Within PBEsol+D3(BJ)+SOC, wurtzite zinc telluride (#186) is found to have a calculated band-gap energy of 0.94 eV. Measurements on ZnTe (P63mc) find a band gap of 2.3 eV (nanostructure, micro-photoluminescence of single nanowires at room temperature).

zinc-blende CdTe (F-43m) was studied in GW (G0W0 from PBEsol), where its calculated band-gap energy equals 1.34 eV. When CdTe (F-43m) is measured, the band gap is 1.47 eV (zinc blende, 298 K).